Calculated properties

* VNb₂ in I4/mmm: BEEF-vdW (remark: without LO-TO splitting) highest optical phonon frequency at Γ 201 1/cm
* ZnAlCl₄ in P-1: r2SCAN+D3(BJ) V/N 26 A^3/atom
* Heusler ZrPd₂Al, (001) in-plane biaxial strain of +1%: DFT-PBEsol (remark: without LO-TO splitting) highest optical phonon frequency at Γ 252 1/cm
* Cs₂SeI₄ in I4/mmm: DFT-PBEsol frequency of the lowest Γ-point optical mode (negative values denote imaginary frequencies) 13.67 1/cm, average high-frequency dielectric constant 4.043, direction-averaged n(0) 2.011
* LaRuRhAs2 in I-4m2: PET-MAD-S 1.6 (machine-learned potential) bulk modulus B 90 GPa
* Ca₃As₂ in P-3m1: BEEF-vdW (remark: doubtful: it relaxed to a cell whose proportions differ from the given one's by over 8%) ΔEf -1.2 eV per atom
* Ti2Ge in P4/nmm: DFT-r2SCAN bulk resistivity × MFP, c direction 33.28 10⁻¹⁶ Ω m²
* NbRhCo2 in P4/mmm: DFT-r2SCAN calculated band-gap energy 0.0 eV
* Na2HgTe in Fm-3m: DFT-r2SCAN conduction-band effective mass 0.23 m0
* PbHg₃S₂Te₂ in R3m: PET-MAD-S 1.6 (machine-learned potential) (remark: without LO-TO splitting) highest optical phonon frequency at Γ 235 1/cm
* AcAg2BS4 in I222: PET-OMat-S (machine-learned potential) (remark: without LO-TO splitting) highest optical phonon frequency at Γ 612 1/cm
* 3R-NbS₂, (0001) in-plane biaxial strain of -0.5%: optB88-vdW (remark: without LO-TO splitting) highest optical phonon frequency at Γ 377 1/cm [lab value: unstrained NbS2 (3-layer polytype, R3m): highest zone-centre phonon = 450 cm⁻¹ (Raman spectroscopy)]
* 1T-VSe₂, (0001) in-plane biaxial strain of +0.8%: PBEsol+DMFT largest long-lived d-shell local moment in the paramagnetic state 0.659 μ_B, largest equal-time local magnetic moment of any d shell 1.939 μ_B, quasiparticle mass enhancement 1.639
* ordered Hf₀.₅Zr₀.₅STe in P-3m1: DFT (LDA) V/N 24 A^3/atom
* W3Te4S2 in P1: LAK (remark: doubtful: it includes the strain energy of another functional's geometry) energy of mixing ΔE_mix (reference states: WS₂ and WTe₂, both in space group R3m) 17.23 meV per atom
* YTaN₂O in Ima2: DFT-r2SCAN calculated band-gap energy 1.5 eV [lab value: YTaN2O (alloy, Pnma): band gap = 2.1 eV (diffuse reflectance)]
* HgZn3SeTe3 in Amm2: DFT-PBEsol frequency of the lowest Γ-point optical mode (negative values denote imaginary frequencies) 18.91 1/cm, isotropic average of the lattice thermal conductivity tensor at 300 K 2.308 W/(m K), mean κ_lat of the monoisotopic crystal at T = 300 K 2.343 W/(m K)
* Ti₂VAlC₂ in P6₃mc: PET-OMat-S (machine-learned potential) frequency of the lowest Γ-point optical mode (negative values denote imaginary frequencies) 75.05 1/cm
* Pd₃Ni₃CuAu₂In₃ in P-1: DFT-r2SCAN ΔEf -0.2 eV per atom
* NiAu in P4/nmm: HSEsol (remark: doubtful: the cell isn't fully relaxed) V/N 14 A^3/atom
* BeCN₂ in I-4m2: optB86b-vdW arithmetic mean of the Voigt and Reuss shear moduli 35.02 GPa, Hill-averaged Young's modulus 95.90 GPa, single-crystal elastic constant C11 212.5 GPa, single-crystal elastic constant C12 6.70 GPa, single-crystal elastic constant C13 82.19 GPa
* ordered Cd₀.₄Zn₀.₆S₀.₂Se₀.₈ in R3m, (11-20) in-plane biaxial strain of -3%: DFT-HSE06 V/N 24 A^3/atom
* MgYNiCu in F-43m: MACE-MPA-0 (machine-learned potential) frequency of the lowest Γ-point optical mode (negative values denote imaginary frequencies) 69.54 1/cm
* CaRh₂GaSi in I4mm: PET-OMat-S (machine-learned potential) bulk modulus B 99 GPa